DFT results

We ran DFT-HSE06 on a 2D form of molybdenum telluride MoTe2 (isotropic in-plane strain of +1%) and found that its electron affinity is 3.82 eV.
We ran DFT-PBEsol on Zn2GeHfO6 in R3, No. 146 (ε_biax = -0.8% in the (0001) plane) and found that its total energy per atom referenced to zero strain is 1.931 meV atom⁻¹ and its mean in-plane stress σ∥ (positive = tensile) is -3.249 GPa.
We ran DFT-PBEsol on LuYSi2O7 in C2, No. 5 (under 1.5 GPa pressure) and found that its ε(0) is 9.0.
When Mo3SSe5 in P3m1, No. 156 is calculated with optB88-vdW, the ΔEf is -0.48 eV per atom.
When the Li-Cu compound LiCu in R-3m, No. 166 (with the lattice vectors of LiZn) is calculated with DFT-PBE, the calculated Eg is 0.00 eV.
In the lab, Ir (Fm-3m) shows a band gap of 0 eV (a metal, no gap). When fcc Ir is calculated with vdW-DF2, the calculated Eg is 0.00 eV.
As measured, Bi2O2Se (I4/mmm) has a formation enthalpy of -438 kJ/mol (give or take 0.035, at 298 K, from decomposition pressures). We ran MACE-MPA-0 (machine-learned potential) on Bi2O2Se in I4/mmm and found that its ΔEf is -1.10 eV per atom.
When Hf2Ba2P3Br3 in P-6m2, No. 187 is calculated with DFT (LDA), the electronic density of states near the Fermi level (within about 0.2 eV) is 0.252 states/eV per atom.